DFT results

Crystal, Symmetry, Case, Theory, Remark, Result, experimental value
AlBAs2, R3m, -1% biaxial strain in the (0001) plane, PBEsol, -, a-axis length 3.640 Å; cell parameter along the c axis 18.69 Å; ρ 4.357 g/cm3; average nearest-neighbor distance ⟨dNN⟩ 2.172 Å; distance from aluminum to the closest atom in its first coordination shell 2.348 Å; longest center-to-vertex distance in the Al coordination polyhedron 2.467 Å, -
Cl6 In1 Na3, R3̄, -, r²SCAN, -, a-axis length 6.999 Å; cell parameter along the c axis 17.87 Å; ρ 2.605 g/cm3; average nearest-neighbor distance ⟨dNN⟩ 2.604 Å; mean interatomic distance between chlorine and its 4 nearest neighbouring atoms 2.755 Å, -
rhombohedral Sb, R3̄m, +0.5% biaxial strain in the (11-20) plane, r²SCAN, -, a-axis length 4.354 Å; cell parameter along the c axis 11.68 Å; ρ 6.353 g/cm3; average nearest-neighbor distance ⟨dNN⟩ 2.921 Å; distance from antimony to the closest atom in its first coordination shell 2.921 Å; longest center-to-vertex distance in the Sb coordination polyhedron 2.928 Å, "unstrained Sb (alpha (grey), rhombohedral, R-3m): density 6.68 g/cm³ (298 K); unstrained Sb (rhombohedral, R-3m): a = 4.308, c = 11.274 Å (298 K)"
MgZn4O5, I-4, -, r²SCAN, -, a-axis length 7.198 Å; cell parameter along the c axis 4.553 Å; ρ 5.150 g/cm3; average nearest-neighbor distance ⟨dNN⟩ 1.967 Å, -
Ca1 Cl6 Cs1 Sb1, P312, -, r²SCAN, -, a-axis length 7.069 Å; cell parameter along the c axis 7.680 Å; ρ 2.535 g/cm3; average nearest-neighbor distance ⟨dNN⟩ 2.771 Å, -
Pb2CdI6, P-31m, at 6 GPa, HSE06+D3, -, a-axis length 7.271 Å; cell parameter along the c axis 6.512 Å; ρ 7.175 g/cm3; average nearest-neighbor distance ⟨dNN⟩ 2.986 Å; distance from iodine to the closest atom in its first coordination shell 2.955 Å; longest center-to-vertex distance in the I coordination polyhedron 3.098 Å, -
Cd5ZnSe4Te2, Cm, -, HSE06, -, a-axis length 16.23 Å; cell parameter along the b axis 4.393 Å; cell parameter along the c axis 10.47 Å; ρ 5.528 g/cm3; average nearest-neighbor distance ⟨dNN⟩ 2.632 Å; β angle of the conventional unit cell 105.3 °, -
Ba2 Br1 N2, C2/c, -2.4% uniaxial strain along [100], r²SCAN, -, a-axis length 15.70 Å; cell parameter along the b axis 4.427 Å; cell parameter along the c axis 7.273 Å; ρ 5.112 g/cm3; average nearest-neighbor distance ⟨dNN⟩ 2.207 Å; distance from bromine to the closest atom in its first coordination shell 3.380 Å, -
CH5NO2, Pc, -, r2SCAN+D3(BJ), doubtful, a-axis length 3.613 Å, "a = 3.775, b = 4.674, c = 9.095 Å (single crystal, 200 K, single-crystal X-ray diffraction, on the paper's own axes)"
As1 Ca1 N1 Ni1, P4/nmm, -, r²SCAN, -, a-axis length 3.691 Å; cell parameter along the c axis 8.664 Å; ρ 5.282 g/cm3; average nearest-neighbor distance ⟨dNN⟩ 2.062 Å, -
Al3 As2 P1, P3m1, -, r²SCAN, -, a-axis length 3.965 Å; cell parameter along the c axis 9.714 Å; ρ 3.287 g/cm3; average nearest-neighbor distance ⟨dNN⟩ 2.412 Å; distance from arsenic to the closest atom in its first coordination shell 2.439 Å; longest center-to-vertex distance in the As coordination polyhedron 2.456 Å, -
Fe1 Nb1 O4, F222, -, r²SCAN, -, a-axis length 5.453 Å; cell parameter along the b axis 5.454 Å; cell parameter along the c axis 9.917 Å; ρ 4.791 g/cm3; average nearest-neighbor distance ⟨dNN⟩ 1.976 Å, -